DFT results

* intermetallic BaSrAu<sub>4</sub> (P6/mmm, no. 191): r2SCAN meta-GGA ⟨V<sub>Bader</sub>⟩(Ba) 26.9 Å^3, ⟨V<sub>Bader</sub>⟩(Sr) 18.6 Å^3, ⟨V<sub>Bader</sub>⟩(Au) 29.0 Å^3
* intermetallic Sc<sub>2</sub>Pd<sub>9</sub>Zn (P4/mmm, no. 123): r2SCAN meta-GGA bare Drude plasma energy 4.06 eV, lowest of the three principal unscreened plasma energies 2.96 eV, position of the lowest plasmon resonance 9.09 eV, total solar absorptance of an opaque surface 42 %, fraction of daylight transmitted by a 10-nm-thick film 13 %, bandwidth of hyperbolic dispersion 0.00 eV
* B<sub>2</sub>BiTi<sub>5</sub> (I4/mcm, no. 140): r2SCAN meta-GGA net spin moment 0.27 μB/atom
* In<sub>2</sub>IrPt<sub>2</sub>SnY<sub>3</sub> (Amm2, no. 38): r2SCAN meta-GGA 4d-projected local density of states at the Fermi level per eV per yttrium atom 0.87, 5d-projected local density of states at the Fermi level per eV per iridium atom 0.55, 5d-projected local density of states at the Fermi level per eV per platinum atom 0.18, 5s-projected local density of states at the Fermi level per eV per indium atom 0.023, 5p-projected local density of states at the Fermi level per eV per indium atom 0.69, 5s-projected local density of states at the Fermi level per eV per tin atom 0.022
* As<sub>3</sub>La<sub>6</sub>SbTe<sub>2</sub> (C2/m, no. 12): r2SCAN+rVV10 occupied Sb 5p band center relative to the Fermi level -2.10 eV, number of 4s electrons per arsenic atom in filled states 1.5, occupied As 4s band center relative to the Fermi level -10.50 eV, number of 4p electrons per arsenic atom in filled states 3.8, occupied As 4p band center relative to the Fermi level -2.53 eV, number of 5s electrons per tellurium atom in filled states 1.6
* Gd3ScO6 (Cmc21): r2SCAN meta-GGA second-order elastic constant C<sub>44</sub> 49.0 GPa, second-order elastic constant C<sub>55</sub> 54.2 GPa, second-order elastic constant C<sub>66</sub> 39.6 GPa
* In2S3 (R-3c): r2SCAN meta-GGA incompressibility 83 GPa; vs experiment: In2S3 (I41/amd): bulk modulus 57 GPa (powder, 300 K, synchrotron X-ray diffraction in a diamond anvil cell)
* barium silver antimonide (BaAg<sub>6</sub>Sb<sub>2</sub>) (P4/mmm, no. 123): r2SCAN meta-GGA 5d-projected local density of states at the Fermi level per eV per barium atom 0.21, 4d-projected local density of states at the Fermi level per eV per silver atom 0.040, 5s-projected local density of states at the Fermi level per eV per antimony atom 0.025, 5p-projected local density of states at the Fermi level per eV per antimony atom 0.44
* Rb2K2BeAs2 (R-3m): r2SCAN+rVV10 shifted to the HSE06 gap calculated offset of the absorption onset above the band gap 0.89 eV, energy at which direct absorption first reaches 10 per micrometre 2.69 eV, α at 589 nm (direct transitions only) 0.45 per μm, photovoltaic efficiency limit of a 0.5 μm film from direct optical transitions 12.5 %
* palladium telluride (PdTe) (R3m, no. 160): r2SCAN meta-GGA C<sub>abs</sub>/V of a small sphere in water (400–700 nm) 23 μm²/μm³, C<sub>abs</sub>/V of a small sphere in water (700–1350 nm) 4.6 μm²/μm³
* C<sub>14</sub>H<sub>20</sub>CoSi<sub>2</sub> (P2<sub>1</sub>, no. 4): r2SCAN+rVV10 shifted to the HSE06 gap index of refraction along b at a wavelength of 589 nm 1.78, refractive index (589 nm, 10° from c) 1.78, refractive index at 589 nm nearly normal to the bc plane 1.79
* intermetallic Zr<sub>9</sub>Mo<sub>4</sub>Rh (P6<sub>3</sub>/mmc, no. 194): r2SCAN meta-GGA real part ε<sub>1</sub> of the complex permittivity for 633 nm light -4.9, ε<sub>2</sub> at 633 nm 28